DFT results

Formula, Space group, Case, Functional, Remark, Result, measured
ordered SnSe0.75S0.25, "R-3m, no. 166", -, r2SCAN+rVV10, -, net magnetization 0.0 μ_B/atom, -
PbMgO3, R-3, "element: O, face: (1 1 0)", r²SCAN, -, surface oxygen vacancy formation energy -0.10 eV, -
Mn3Ge5, "P-4n2, no. 118", -, r²SCAN, -, mass density 7.28 g/cm³; energy relative to competing phases 151 meV per atom; cohesive energy per atom 3.60 eV per atom; D(E_F) 0.56 per eV per atom, -
IrSi3As3, Cm, -, HSE06, -, net magnetization 0.0 μ_B/atom, -
TiTaO3F3, Pnma, -, r2SCAN+rVV10, -, mass density 4.83 g/cm³; energy relative to competing phases -4 meV per atom; cohesive energy per atom 6.49 eV per atom, -
Ba3InSb3, "Cmce, no. 64", -, r2SCAN+rVV10, -, heat of formation -1.1 eV per atom, -
Mg7Ta6O15, "Pm-3n, no. 223", -, r²SCAN, -, theoretical E_g (direct) 0.72 eV, -
Cu3O4, C2/m, -, r2SCAN+U+rVV10, -, mass density 5.92 g/cm³; energy relative to competing phases 134 meV per atom; D(E_F) 0.16 per eV per atom, -
Na2VCl6, "R-3, no. 148", -, r2SCAN+rVV10, -, incompressibility 17 GPa, -
Hf4AlN2, Cmcm, -, r²SCAN, -, shear modulus of elasticity 106 GPa; tensile modulus 267 GPa, -
LiSrBiMoO6, "R3, no. 146", -, r²SCAN, -, separation between the self-trapped electron level and the bottom of the conduction band 1.52 eV; self-trapping energy E_ST for electrons 0.77 eV; self-trapping energy E_ST of an electron polaron on a metal or metalloid atom 0.77 eV, -
Mg2SiTe4, "I-4, no. 82", -, r2SCAN+rVV10, -, mass density 4.33 g/cm³; energy relative to competing phases 44 meV per atom; cohesive energy per atom 3.22 eV per atom, -
Hf3N4, R-3m, -, r2SCAN+rVV10, -, average volume per atom 12 A^3/atom, Hf3N4 (I-43d): volume = 10.75 Å³/atom (diffraction)
Ba2HgTeO6, "C2/m, no. 12", -, DD-RSH-CAM with spin-orbit coupling, -, theoretical bandgap 3.0 eV, -
SrLuMgGa2S6F, "P312, no. 149", -, DD-RSH-CAM with spin-orbit coupling, -, theoretical bandgap 4.4 eV, -
Ni5Cd2GeB2, "P4/mbm, no. 127", -, r²SCAN, -, average volume per atom 11 A^3/atom, -
BiPtI, "P4/nmm, no. 129", -, r2SCAN+rVV10, -, heat of formation -0.3 eV per atom, -
ScSeS, "P-1, no. 2", -, HSE06, -, theoretical E_g (direct) 1.99 eV, -
Zn20BeS20, P1, (010) surface, r²SCAN, -, γ_surf 0.4 J/m^2, -
TlAgZn14S16, "Imm2, no. 44", -, r2SCANh, -, average volume per atom 20 A^3/atom, -
MgAlSiN3, "Cc, no. 9", point defect Na_i, "the study of a defect (r2SCAN, against HSE06's band edges)", -, "defect formation energy E_f (E_F at midgap, most favorable chemical potentials) 3.90 eV; Na_i formation energy (E_F at midgap, elemental Na reference) 3.90 eV", -
CuZnAl2GeSi2BN8, "P2, no. 3", point defect Fe_Al, "derived from HSE06, and from the study of a defect (r2SCAN, against HSE06's band edges)", -, energy separation between the iron acceptor level and the closer band edge 1.42 eV, -
Ba2H2Te, "I4/mmm, no. 139", -, r2SCAN+rVV10, -, mass density 5.08 g/cm³; energy relative to competing phases -8 meV per atom; cohesive energy per atom 3.58 eV per atom, -
BaCaZn, "P4/nmm, no. 129", (001)-oriented surface, RPBE, "on (001), next to Ba, Ca and Zn", RPBE activation energy for N2 dissociation from the gas phase 0.74 eV; RPBE activation energy for N2* dissociation 1.14 eV; RPBE transition-state energy for N2 dissociation 0.74 eV; RPBE dissociative adsorption energy of N2 (adjacent fragments) -0.66 eV, -